{"compound": "Mg5La", "space_group": "P4/mmm", "method": "DFT-r2SCAN", "cell volume per atom [Å³ per atom]": 25.2}
{"compound": "MoPO5", "space_group": "C2/c", "system": "at 6 GPa", "method": "DFT-r2SCAN", "longest P–X distance (X = first-shell neighbor) [Å]": 1.530, "volume change [%]": -8.530}
{"compound": "Al4 Mn1 Ni2 Ru1", "space_group": "P4/mmm", "method": "DFT-PBEsol", "remark": "without LO-TO splitting", "highest optical phonon frequency at Γ [cm⁻¹]": 364}
{"compound": "Cu4 S1 Se4 Sr4 Te1", "space_group": "P-1", "method": "DFT-r2SCAN", "effective mass of electrons [m_0]": 0.27}
{"compound": "zinc-blende gallium(III) nitride", "system": "+0.8% [110] uniaxial strain", "method": "DFT (LDA)", "cell volume per atom [Å³ per atom]": 11.5, "expt.": "unstrained GaN (P63mc): volume 11.52 Å³/atom (diffraction)"}
{"compound": "Ga6 O12 S1 Sr4", "space_group": "I-43m", "method": "SevenNet-l3i5 (machine-learned potential)", "remark": "without LO-TO splitting", "highest optical phonon frequency at Γ [cm⁻¹]": 746}
{"compound": "Li3 Na1 Nb4 O12", "space_group": "Im-3m", "method": "DFT-HSE06", "formation enthalpy [eV atom⁻¹]": -2.57}
{"compound": "Cs1 Fe1 Li1 S2", "space_group": "Cmme", "system": "spin-parallel state", "method": "DFT-HSE06", "magnetic moment per atom [μB per atom]": 0.80}
{"compound": "Al2 As1 Ga2 N2 P1", "space_group": "Amm2", "system": "67% unlike-species pairs, Amm2 ordering", "method": "DFT-PBEsol", "energy per atom referenced to the Cm atomic arrangement [meV per atom]": -2.555}
{"compound": "Sn1 Sr3 Te4", "space_group": "Pmm2", "system": "+2% [001] uniaxial strain", "method": "DFT-HSE06", "calculated band gap [eV]": 1.31}
{"compound": "AuInGeSe2S2", "space_group": "C2", "system": "+0.8% uniaxial strain along [100]", "method": "GLLB-SC", "effective mass of electrons [m_0]": 0.16}
{"compound": "Ge2 H4 O2 S1 Se1", "space_group": "Pc", "system": "2 GPa", "method": "r2SCAN+D3(BJ)", "hole effective mass m_h* harmonically averaged over directions [m_0]": 1.034}
{"compound": "S1 Sn1 Te1", "space_group": "Pm", "system": "43% unlike-species pairs, Pm ordering", "method": "DFT-HSE06", "remark": "doubtful: it includes the strain energy of another functional's geometry", "energy per atom referenced to the Aem2 atomic arrangement [meV per atom]": -37.73}
{"compound": "Hf1 S1 Se3 Sn1", "space_group": "Pm", "system": "cell parameters taken from SnTiSSe3", "method": "BEEF-vdW", "density of states within about 0.2 eV of the Fermi energy [states/eV per atom]": 0.176}
{"compound": "Cl6 In2 K1 Ti1", "space_group": "R3", "system": "-2% [1-100] uniaxial strain", "method": "DFT-r2SCAN", "density of states within about 0.2 eV of the Fermi energy [states/eV per atom]": 0.496, "spin polarization near the Fermi level [%]": 100, "maximum site-projected spin moment [μB]": 0.911}
{"compound": "ordered CoSi0.5Ge0.5", "space_group": "P2_1", "system": "cell parameters taken from Ru2SiGe", "method": "HISS", "calculated band gap [eV]": 0.00}
{"compound": "Ta2AsP", "space_group": "Imm2", "system": "Imm2 order with 33% unlike pairs", "method": "DFT-PBEsol", "formation enthalpy [eV atom⁻¹]": -0.80}
{"compound": "KScSiSe2S2", "space_group": "P21", "method": "MACE-MPA-0 (machine-learned potential)", "bulk modulus B_0 [GPa]": 23}
{"compound": "Ba1 Fe1 La1 O6 Ru1", "space_group": "I-4", "method": "mBEEF", "magnetic moment per atom [μB per atom]": 0.70}
{"compound": "Pb4 S1 Se1 Te2", "space_group": "Imma", "system": "62% unlike-species pairs, Imma ordering", "method": "PET-OMat-S (machine-learned potential)", "highest phonon frequency at q = 0 for the cell used in the calculation [cm⁻¹]": 148.3, "energy per atom referenced to the Cmmm atomic arrangement [meV per atom]": -8.928}
{"compound": "Au3 Cu1 Ge8 Hf4", "space_group": "I-42m", "method": "DFT-r2SCAN", "calculated band gap [eV]": 0.00}
{"compound": "C2 Hf2 Ti1 W3", "space_group": "P3m1", "method": "PET-OMat-S (machine-learned potential)", "cell volume per atom [Å³ per atom]": 15.0}
{"compound": "CSe2 (carbon diselenide)", "space_group": "P4_2/mnm", "system": "1.5 GPa", "method": "GLLB-SC", "remark": "doubtful", "hole effective mass m_h* harmonically averaged over directions [m_0]": 0.675}
{"compound": "Cd2 Pb1 Rb2 Se4", "space_group": "C2/m", "method": "TASK", "median optical transition energy [eV]": 5.814}